Simulation summary

We ran RPA@r2SCAN on hexagonal SrLiP (#187) and found that its heat of formation is -1.06 eV/atom.
We ran MN15 on coloradoite (mercury telluride) (+3% uniaxial strain along [111], other dimensions held) and found that its calculated energy gap is 0.91 eV. Experiment gives unstrained HgTe (zincblende, F-43m) a band gap of 0.0 eV (298 K, zero-gap, direct).
When MnZnO2 (P-4m2) is calculated with vdW-DF-cx, the cell volume per atom is 12.5 Å³ per atom.
We ran revM06 on trigonal Cd5MgS2Te4 (#156) (at 6 GPa) and found that its calculated energy gap is 2.52 eV.
When GeSSe (I212121) is calculated with PET-MAD-S 1.6 (machine-learned potential), the bulk elastic modulus is 22 GPa.
We ran mBEEF on monoclinic Ge5Si3 (#8) (+2% biaxial strain in the (010) plane) and found that its cell volume per atom is 22.1 Å³ per atom.
When orthorhombic PbV5 (#65) is calculated with PBEsol, the heat of formation is 0.15 eV/atom.
When layered perovskite TiLaLiO4 is calculated with r²SCAN, the cell volume per atom is 12.3 Å³ per atom. Experimentally, TiLaLiO4 (P4/nmm) has a volume of 12.28 Å³/atom (diffraction).
When rhombohedral MgSe (magnesium selenide) (#160) is calculated with LDA, the calculated Eg (direct) is 2.531 eV. In the lab, MgSe (zinc blende, F-43m) shows a band gap of 4.05 eV (300 K).
When tetragonal Ir2YLaB2N2 (#99) is calculated with LDA, the average DOS within approximately ±0.2 eV of the Fermi level is 0.226 states/eV per atom.
When rhombohedral YLi2O6I (#148) (at 16 GPa) is calculated with mBJ, the calculated energy gap is 5.14 eV.
We ran r²SCAN on rhombohedral Al2In3Sb2As3 (#160) (-2% uniaxial strain along [1-100]) and found that its calculated energy gap is 0.00 eV.